DFT results

formula & symmetry & case & experimental value & functional & remark & result \\
\hline
L12-ordered PdFe$_3$ & - & - & volume 13.91 Å³/atom (diffraction) & BLYP & - & atomic volume 14 Å^3/atom \\
LaCd$_2$SbO$_6$ & R$\bar{3}$ & - & - & HSE06@PBE & - & calculated band gap E$_g$ 3.4 eV \\
hexagonal trilithium phosphide & - & biaxial ε$_∥$ = +2%, (0001) plane & unstrained Li3P (P63/mmc): volume 14.63 Å³/atom (167 K, diffraction) & r²SCAN & - & atomic volume 15 Å^3/atom \\
Y3ScRh4 & Im-3m & - & - & GGA-PBE & - & atomic volume 19 Å^3/atom \\
B27 titanium monosilicide & - & biaxial ε$_∥$ = -0.8%, (010) plane & - & GGA-PBEsol & - & DOS within ~0.2 eV of E$_F$ 0.282 states/eV per atom; strain energy 1.864 meV/atom; mean biaxial stress (tension positive) -2.461 GPa \\
Ti$_2$HfN$_3$ & C2/m & biaxial ε$_∥$ = +1.5%, (001) plane & - & GGA-PBEsol & - & d$_{max}$ from Ti to its first coordination shell 2.271 Å; out-of-plane strain normal to (001) -0.952 % \\
tetragonal BaCaTi$_{2}$O$_{6}$ & P4/mmm & - & - & GGA-PBE & - & a-axis length 3.952 Å; unit-cell parameter c 7.889 Å; mass per unit volume 4.974 g/cm³; average distance from each atom to its closest neighbor 2.117 Å; shortest Ti–neighbor distance in the first coordination shell 1.906 Å; d$_{max}$ from Ti to its first coordination shell 2.039 Å \\
MoHf$_3$C$_4$ & Pm$\bar{3}$m & - & - & r²SCAN & - & calculated band gap E$_g$ 0.0 eV \\
BaMnAsBi & I4/mmm & - & - & r²SCAN & - & largest local spin magnetic moment μ$_{spin}$ 4.045 μ_B \\
Al$_3$NSb$_2$ & P3m1 & biaxial ε$_∥$ = -1.2%, (0001) plane & - & MACE-MPA-0 (machine-learned potential) & doubtful: it relaxed to a cell whose proportions differ from the given one's by over 8% & atomic volume 21 Å^3/atom \\
Bi2MoO6 & Cmce & - & Bi2MoO6 (orthorhombic gamma phase (Aurivillius), Pca21): band gap 2.73 eV (powder, UV-Vis diffuse reflectance) & RPBE & - & calculated band gap E$_g$ 0.2 eV \\
Zn$_3$Hg$_2$SeTe$_4$ & Imm2 & biaxial ε$_∥$ = +1.5%, (001) plane & - & PET-OMat-S (machine-learned potential) & - & atomic volume 31 Å^3/atom \\